With r²SCAN, we obtain for SrRuO3 (space group Pnma) (strained +0.75% in shear between [100] and [010]) a computed VBM–CBM gap of 0.00 eV. In the lab, unstrained SrRuO3 (Pnma) shows a band gap of 0 eV (a metal, no gap).
Calculations on InTlF6 (space group P-3) with LDA yield a computed VBM–CBM gap of 2.28 eV.
With evGW0@r2SCAN, we obtain for PbZnS2 (space group I-42d) a computed VBM–CBM gap of 1.81 eV.
With LDA (VWN), we obtain for SrMgPF (space group P4/nmm) a computed VBM–CBM gap of 1.68 eV.
With WC, we obtain for Mg2Zn2Se3Te (space group P3m1) a computed VBM–CBM gap of 0.58 eV.
With PBEsol+DMFT, we obtain for FePt3Ni2 (space group P-1) (ordered, space group C2/m) a computed VBM–CBM gap of 0.00 eV.
Calculations on Al2Cu (space group I4/mmm) with r2SCAN-L yield a computed VBM–CBM gap of 0.00 eV. Experimentally, Al2Cu (Al2Cu type, I4/mcm) has a band gap of 0 eV (a metal, no gap).
With LDA, we obtain for Ti2AsPSe8 (space group C2/m) a computed VBM–CBM gap of 0.00 eV.
Calculations on CrSBr (space group C2/m) with TPSSh yield a computed VBM–CBM gap of 1.79 eV. When CrSBr (Pmmn) is measured, the optical gap is 1.37 eV (20 K, exciton resonance from polarised reflectance).
With r2SCAN0, we obtain for ZnMgSe2 (space group Cm) (ordered, space group Cm) a computed VBM–CBM gap of 3.87 eV.
With LC-ωPBE, we obtain for RbKNaAs (space group P6_3mc) a computed VBM–CBM gap of 4.71 eV.
With HSE06+D3, we obtain for CS2 (space group Pa-3) (+0.8% biaxial strain in the (001) plane) a computed VBM–CBM gap of 4.42 eV.